Computed values

trigonal LuMn2O6 (space group P-31m, #162) by HSE06 => ΔH_f -2.0 eV per atom
orthorhombic CdMg2Se2Te (space group Cmc2_1, #36) by PBEsol => static k value 9
monoclinic TaNbMoSi6 (space group P2, #3) by PBEsol => bulk modulus B 200 GPa
cubic Cs3TeO4Cl (space group P-43m, #215) by HSE06 => mean atomic volume 31 Å³/atom
chalcopyrite CdSnSb2, biaxially strained by -2.4% in the (100) plane by r2SCAN => energy difference ΔE with respect to the unstrained lattice 7.474 meV per atom, mean biaxial stress (tension positive) -1.459 GPa
monoclinic Hf3SnS8 (space group P2, #3) by WC (remark: doubtful: it includes the strain energy of another functional's geometry) => ΔH_f -1.2 eV per atom
CaAg2In (space group Fm-3m), at 4.5 GPa by r2SCAN => average DOS within approximately ±0.2 eV of the Fermi level 0.402 states/eV per atom, average electron speed at the Fermi level 8.327 10⁵ m/s
orthorhombic WRh2Cu (space group Fmmm, #69) by r2SCAN => mean atomic volume 14 Å³/atom
hexagonal CsCaAt3 (space group P6_3/mmc, #194) by AM05+SOC => ΔH_f -1.3 eV per atom
trigonal ordered HfS1.5Te0.5 (space group P3m1, #156) by rVV10 => bulk modulus B 36 GPa
monoclinic BiSbSTe2 (space group P2/m, #10) by PET-OMat-S+D3(BJ) (machine-learned potential) => bulk modulus B 36 GPa
LaYCu2S4 (space group P-3m1), +1.5% biaxial strain in the (11-20) plane, other dimensions held by r2SCAN => energy difference ΔE with respect to the unstrained lattice 6.042 meV per atom, mean biaxial stress (tension positive) 2.266 GPa
rhombohedral magnesia (space group R3m, #160) by TASK => computed energy gap 5.9 eV; vs measured: MgO (phase not stated): band gap 7.8 eV (bulk value, approximate)
MgHgZn2S4 (space group I-42m) by r2SCAN => lowest zone-center optical phonon frequency (negative if imaginary) 52.61 cm-1, average high-frequency dielectric constant 5.516, polarization-averaged long-wavelength refractive index 2.349, double refraction (n_e − n_o) 0.018
rhombohedral potassium thioantimonite (space group R3m, #160) by r2SCAN => ΔH_f -1.1 eV per atom
alpha-Bi2SeO5, (100) biaxial strain, ε_∥ = +1.6%, ε_⊥ = 0 by r2SCAN+D3(BJ) => avg. NN distance r_NN 1.930 Å, minimum first-shell coordination distance d_min of O 1.695 Å, first-shell O bond distance (max.) 2.468 Å
tetragonal Au3ZnGa2 (space group P4/mmm, #123) by MACE-MPA-0 (machine-learned potential) => mean atomic volume 17 Å³/atom
L12 MnZn3 (space group Pm-3m) by OFR2 (remark: not the ground state) => mean atomic volume 13 Å³/atom; vs measured: volume 14.38 Å³/atom (diffraction)
rhombohedral MgPb2Sn2S5 (space group R3m, #160) by OFR2 => average DOS within approximately ±0.2 eV of the Fermi level 0.018 states/eV per atom
IrGe2 (space group Pnnm) by PBEsol => average DOS within approximately ±0.2 eV of the Fermi level 0.413 states/eV per atom
trigonal zinc(II) oxide (space group P3m1, #156), biaxially strained by +1.2% in the (0001) plane by r2SCAN => mean atomic volume 12 Å³/atom; vs measured: unstrained ZnO (P63mc): volume 11.80 Å³/atom (diffraction)
cubic TiS2 (space group Fd-3m) by r2SCAN => shear modulus (VRH average) 34.25 GPa, VRH-averaged elastic modulus E 84.91 GPa, stiffness matrix element C11 87.29 GPa, stiffness matrix element C12 37.85 GPa, stiffness matrix element C44 42.62 GPa, ν_H 0.239
trigonal PbSWO6 (space group P3, #143) by SevenNet-0 (machine-learned potential) => stiffness matrix element C44 11.32 GPa, ν_H 0.364, longitudinal wave speed c_L in a polycrystal 2.972 km s⁻¹, polycrystalline shear wave velocity 1.376 km s⁻¹, Debye characteristic temperature from elastic data 184.7 K
monoclinic ordered Sc0.25Al0.75N (space group Pm, #6), (100) biaxial strain, ε_∥ = +3%, ε_⊥ = 0 by r2SCAN => computed energy gap 3.8 eV
trigonal ZrHf2SSe5 (space group P3m1, #156) by r2SCAN => computed energy gap 0.7 eV
cubic ZrAuGa (space group F-43m, #216) by PBEsol on HSE06 bands with spin–orbit coupling (remark: doubtful) => orientation-averaged mobility of holes at 300 K 71.03 cm² V⁻¹ s⁻¹, 300 K mobility of holes in the loading direction 71.03 cm² V⁻¹ s⁻¹, average μ_h normal to the stress axis at 300 K 71.03 cm² V⁻¹ s⁻¹
orthorhombic ordered Al0.5In0.5Sc (space group Cmcm, #63) by r2SCAN => average DOS within approximately ±0.2 eV of the Fermi level 0.506 states/eV per atom
tetragonal HfZrZnIn (space group I4/mmm, #139), pressure: 5 GPa by PBEsol => average DOS within approximately ±0.2 eV of the Fermi level 0.778 states/eV per atom
orthorhombic KCd2InSe2S2 (space group Fmm2, #42) by PET-OMat-S+D3(BJ) (machine-learned potential) => shear modulus (VRH average) 7.98 GPa, VRH-averaged elastic modulus E 21.90 GPa, ν_H 0.373, longitudinal wave speed c_L in a polycrystal 2.978 km s⁻¹, polycrystalline shear wave velocity 1.342 km s⁻¹, Debye characteristic temperature from elastic data 148.1 K
trigonal KMgTeI (space group P3m1, #156) by r2SCAN (remark: without LO-TO splitting) => highest phonon wavenumber at q = 0 (without LO–TO splitting) 272 cm-1
rhombohedral magnesium sulphide (space group R3m, #160) by r2SCAN => static k value 6; vs measured: MgS (rock salt, Fm-3m): static permittivity 11
Ga2SnTe4 (space group C2/m) by PBEsol => average of the 6 shortest interatomic distances from the Sn site 3.041 Å